DFT results

HSE06 gives monoclinic ordered AlAs₀.₃P₀.₅Sb₀.₂ (Pm, #6) a density of states within about 0.4 eV of the Fermi level of 0.195 states/eV per atom. r2SCAN predicts that Nb substituting for Ta in ScTa2Fe9 (C2/m) (1 in 6) has a density of states within about 0.4 eV of the Fermi level of 0.631 states/eV per atom, a spin polarisation near the Fermi level of -4.85 %, a net spin moment of the cell of 52.01 μB and a largest spin moment on one atom of 2.472 μB. PBEsol gives a (1 0 0)-oriented monoclinic La₄GaSb surface (C2/c, #15) (12.3 Å film) a density of states within about 0.2 eV of the Fermi level of 1.235 states/eV per atom. vdW-DF-cx predicts that substitutional Ir on the Mg site (Ir(Mg)) in cubic MgO₂ (1 in 8) (remark: doubtful: it includes the strain energy of another functional's geometry) has a substitution energy of 5.74 eV. SCAN+rVV10 gives a neutral Mg vacancy in a sheet of MgSn3O4 (32-atom cell, from the pure elements) (remark: doubtful: it includes the strain energy of another functional's geometry) a formation energy of 5.27 eV. AM05 predicts that substitutional Cd on the Ga site (Cd(Ga)) in tetragonal Mg₄RhGa (I4/mcm, #140) (1 in 4) (remark: doubtful: it includes the strain energy of another functional's geometry) has a substitution energy of 0.24 eV. r²SCANh gives Se substituting for Br in KSrBr3 (R-3) (4.17% Se) a calculated widest gap near the Fermi level of 3.104 eV, a calculated gap between filled and empty levels of 1.859 eV, a net spin moment of the cell of 1 μB and a largest spin moment on one atom of 0.521 μB. PBEsol predicts that orthorhombic ordered Hf₀.₅Zr₀.₂₅Ti₀.₂₅O₂ (Imm2, #44) has a volume of 11.9 Å³ per atom. HISS gives Ir substituting for Cu in Cu2ZnSnSe4 (I-42m) (1 in 8) (remark: doubtful: the moment doesn't fit the electron count, so bands are partly filled on this k-mesh) a calculated widest gap near the Fermi level of 0.537 eV, a calculated gap between filled and empty levels of 0.000 eV, a net spin moment of the cell of 2.25 μB and a largest spin moment on one atom of 1.420 μB. In experiments on undoped Cu2ZnSnSe4 (kesterite, I-4), the band gap is 1.0 eV (approximate value). HSE06 gives a (0 0 1)-oriented Cu3Ti-type Cu₃Sn surface (9.6 Å film) a calculated band gap of 0.00 eV. Experimentally, bulk Cu3Sn (Cmcm) has a band gap of 0 eV (metallic, no gap). PET-MAD-S 1.6 (machine-learned potential) predicts that tetragonal MgTaOs₂ (P4/mmm, #123) has a bulk modulus of 171 GPa. PBEsol gives orthorhombic TiPd martensite a density of states within about 0.4 eV of the Fermi level of 1.180 states/eV per atom.